- ScAuSn (#187): PBEsol average volume per atom 20.1 Å^3/atom [expt.: ScAuSn (F-43m): volume 22.04 Å³/atom (diffraction)]
- C4H8I4Sn (P-421c), at 6 GPa: r2SCAN+D3(BJ) average volume per atom 14.7 Å^3/atom [expt.: C4H8I4Sn (P-421c) at ambient pressure: volume 19.25 Å³/atom (298 K, diffraction)]
- Hf5Al3 (I4/mcm): PET-OMat-S (machine-learned potential) average volume per atom 20.0 Å^3/atom
- MgCdSc3Ag (#139), +1% equibiaxial strain in (110): r²SCAN average volume per atom 21.7 Å^3/atom
- V5Se4 (#87), 12 GPa: r²SCAN average volume per atom 14.7 Å^3/atom
- CrIr3 (#194), +2.25% uniaxial deformation along [0001]: r²SCAN (remark: doubtful) average volume per atom 13.9 Å^3/atom
- AgCu2S2O10 (C2/m): N12 (remark: doubtful: a label or description may not fit the structure that was computed) average volume per atom 12.6 Å^3/atom
- BaCaMg4P4 (Cmme): PET-MAD-S 1.6 (machine-learned potential) average volume per atom 22.8 Å^3/atom
- Fe4Co2PtNi3 (#38), 12 GPa: PBEsol average volume per atom 10.7 Å^3/atom
- MgZnSn (#194): HSE06 average volume per atom 20.9 Å^3/atom
- NaCuCdS2 (#156), 4.5 GPa: PET-MAD-S 1.6 (machine-learned potential) average volume per atom 18.4 Å^3/atom
- ordered WS0.5Se1.5 (#156): r2SCAN+rVV10 average volume per atom 20.0 Å^3/atom
- iridium monosilicide (#14), +1.2% equibiaxial strain in (001): PBEsol average volume per atom 13.7 Å^3/atom [expt.: unstrained IrSi (Pnma): volume 13.99 Å³/atom (diffraction)]
- C4F12O5Sb2 (#15): r2SCAN+D4 average volume per atom 13.9 Å^3/atom [expt.: volume 14.76 Å³/atom (diffraction)]
- chalcopyrite CuBSe2 (#122), -3% equibiaxial strain in (001): PBEsol average volume per atom 16.2 Å^3/atom
- Hf6CN5 (#12), -2.4% uniaxial deformation along [010]: PBEsol average volume per atom 11.3 Å^3/atom
- Hf3Ti3CoSeS (#174): HSE06 average volume per atom 16.2 Å^3/atom
- orthorhombic bismuth selenide (#62): PBEsol average volume per atom 27.4 Å^3/atom [expt.: volume 28.11 Å³/atom (diffraction)]
- Ti4Co2AgIn4 (P2/m), +2.4% biaxial strain in the (001) plane: r²SCAN average volume per atom 18.1 Å^3/atom
- LaPdAl (#187): rSCAN average volume per atom 23.6 Å^3/atom
- L12 Ni3Sn, -0.5% equibiaxial strain in (001): SevenNet-l3i5 (machine-learned potential) average volume per atom 12.9 Å^3/atom [expt.: unstrained Ni3Sn (Pm-3m): volume 13.03 Å³/atom (diffraction)]
- Ni5Co2Sn (#139), 2.5 GPa: PBEsol average volume per atom 11.3 Å^3/atom
- ordered Na0.75Li0.25BC (#187): PET-OMAD-S (machine-learned potential) average volume per atom 9.1 Å^3/atom
- NaMg3CdP3 (#25): mBEEF average volume per atom 22.7 Å^3/atom